{"compound": "GaB3N4", "space_group": "Pm", "method": "PET-MAD-S 1.6 (machine-learned potential)", "atomic volume [Å³ per atom]": 7.8}
{"compound": "tetragonal EuAgSF", "space_group": "No. 129", "method": "SevenNet-l3i5 (machine-learned potential)", "atomic volume [Å³ per atom]": 18.9}
{"compound": "monoclinic Ga2S3", "space_group": "Cc", "system": "-1% uniaxial strain along [010]", "method": "hybrid DFT (HSE06)", "atomic volume [Å³ per atom]": 22.2, "expt.": "unstrained Ga2S3 (Cc): volume 21.34 Å³/atom (294 K, diffraction)"}
{"compound": "monoclinic Ag4Ge2S4TeSe", "space_group": "No. 8", "method": "DFT (r2SCAN)", "atomic volume [Å³ per atom]": 24.4}
{"compound": "orthorhombic B3AlP3As", "space_group": "No. 38", "system": "pressurized to 1.5 GPa", "method": "AM05", "atomic volume [Å³ per atom]": 14.1}
{"compound": "Ti2SiN", "space_group": "P63/mmc", "method": "DFT-PBEsol", "atomic volume [Å³ per atom]": 12.0}
{"compound": "tetragonal BaZrN2", "space_group": "No. 122", "method": "mBEEF", "atomic volume [Å³ per atom]": 19.5}
{"compound": "rhombohedral RbInO2", "space_group": "No. 166", "method": "DFT (r2SCAN)", "atomic volume [Å³ per atom]": 15.6}
{"compound": "CaPtCu2", "space_group": "R3m", "method": "SOGGA", "atomic volume [Å³ per atom]": 18.4}
{"compound": "rhombohedral aluminum nitride", "space_group": "No. 160", "system": "uniaxial strain ε = -0.8% along [0001]", "method": "PBEsol+D3(BJ)", "atomic volume [Å³ per atom]": 10.3, "expt.": "unstrained AlN (P63mc): volume 10.43 Å³/atom (diffraction)"}
{"compound": "tetragonal Cs2Ba2AsSb", "space_group": "No. 99", "system": "pressurized to 0.5 GPa", "method": "DFT-PBEsol", "atomic volume [Å³ per atom]": 45.2}
{"compound": "orthorhombic TiWTaC3", "space_group": "No. 44", "method": "SevenNet-l3i5 (machine-learned potential)", "atomic volume [Å³ per atom]": 10.7}